First-principles data

Calculations on Ag5InF8 (C2/m, #12) with HSE06 yield a calculated band gap of 2.18 eV.
Calculations on Mg3Zn4S5Se2 (R3m, #160) (strained +1.2% in shear between [0001] and [11-20]) with PBEsol yield a calculated band gap of 1.74 eV.
Calculations on SrMg2As2 (P-3m1, #164) (uniaxial strain ε = +4.5% along [0001]) with PBEsol yield a calculated band gap of 1.24 eV.
Calculations on delafossite CuAlO2 (R-3m) (-1% uniaxial strain along [0001]) with MS-PBEl yield a calculated band gap of 2.03 eV.
In the lab, unstrained SrRu2O6 (P-31m) shows a band gap of 0.4 eV (single crystal, 10 K, Ru L3 RIXS). With GAM, we obtain for SrRu2O6 (P-31m, #162) (under biaxial strain of +1.6% in the (10-10) plane) a calculated band gap of 0.00 eV.
Calculations on Ga3Al2N3As2 (R3m, #160) with TASK yield a calculated band gap of 0.00 eV.
With HISS+SOC, we obtain for PtCl3I (C2/m, #12) a calculated band gap of 1.65 eV.
Calculations on Os2B3 (P6_3/mmc, #194) with HSE06 yield a calculated band gap of 0.00 eV.
Calculations on Al4Ga2SbAs5 (R3) with r2SCAN yield a calculated band gap of 1.10 eV.
Calculations on ZnTlAlSe3Te (P1, #1) (-1.5% equibiaxial strain in (001), other strain components zero) with TASK yield a calculated band gap of 1.08 eV.
Calculations on CsRbTe2 (Pmc2_1, #26) with PBEsol yield a calculated band gap of 0.98 eV.
Calculations on InSbF6 (C2/m, #12) (strained +0.75% in shear between [100] and [010]) with HSE06 (remark: doubtful: the cell may not be fully relaxed) yield a calculated band gap of 4.31 eV.
With HSE06, we obtain for CaBi2ZrO6 (R3, #146) (at p = 3 GPa) a calculated band gap of 4.28 eV.
Experimentally, V3Al (A15, Pm-3n) has a band gap of 0 eV (a metal, no gap). With HSE06, we obtain for V3Al (P4/mmm, #123) a calculated band gap of 0.00 eV.
With OFR2, we obtain for Mg3Zr2 (R-3m, #166) (under biaxial strain of +3% in the (0001) plane) a calculated band gap of 0.00 eV.
Calculations on Cd3PBrI2 (Pm, #6) (uniaxial strain ε = +1.5% along [010]) with mTASK yield a calculated band gap of 2.96 eV.
Calculations on HgTeSe2 (C2/m, #12) with rVV10 yield a calculated band gap of 0.16 eV.
With HSE06, we obtain for SrBiBS4 (C2/m, #12) a calculated band gap of 2.54 eV.
Measurements on GaS (3-layer polytype, R-3m) find a band gap of 2.55 eV (film, room-temperature photoluminescence). Calculations on gallium monosulfide (GaS) (R-3m, #166) with LDA yield a calculated band gap of 1.37 eV.
With HSE06, we obtain for InAlNSb (P222_1, #17) (remark: doubtful: it relaxed to a cell whose proportions differ from the given one's by over 8%) a calculated band gap of 0.00 eV.
With r2SCAN, we obtain for Ag3SbSe3 (R3c) a calculated band gap of 0.88 eV.
Calculations on Rb2Cs2Zn4AsP3 (Cm, #8) with HSE06 yield a calculated band gap of 1.25 eV.
Calculations on AuAsO4 (I-4, #82) with SCAN yield a calculated band gap of 2.60 eV.
With r2SCAN+D4, we obtain for Na2SiSeO6 (R3, #146) (under biaxial strain of +2.25% in the (11-20) plane) a calculated band gap of 3.47 eV.
Calculations on AlB2-type zirconium boride (P6/mmm, #191) (under biaxial strain of -0.5% in the (10-10) plane) with MS1 yield a calculated band gap of 0.00 eV.
Calculations on Rb2CdF2I2 (I4/mmm) (-1.5% biaxial strain in the (001) plane, other dimensions held) with HSE06 yield a calculated band gap of 3.61 eV.
In the lab, CrSe2 (1H (trigonal prismatic) monolayer, P63/mmc) shows a band gap of 0.75 eV (monolayer, film, nanostructure, scanning tunneling spectroscopy). Calculations on chromium diselenide (CrSe2) (Cmcm, #63) with HSE06 (remark: doubtful: a missing or small moment may come from starting with too little spin, or none) yield a calculated band gap of 0.88 eV.
Calculations on In2SSe2 (C2/m, #12) with HSE06 yield a calculated band gap of 1.22 eV.
Calculations on CsBi2F7 (Cmmm, #65) (at p = 7.5 GPa) with r2SCAN0 yield a calculated band gap of 5.91 eV.
Calculations on La3BiAs2 (Immm) with HSE06 yield a calculated band gap of 0.00 eV.
Calculations on Rb2SCl4IBr (I4mm) with DD-r2SCANH yield a calculated band gap of 3.06 eV.
With r2SCAN0, we obtain for RbAuI2 (P6_3/mmc, #194) a calculated band gap of 5.12 eV.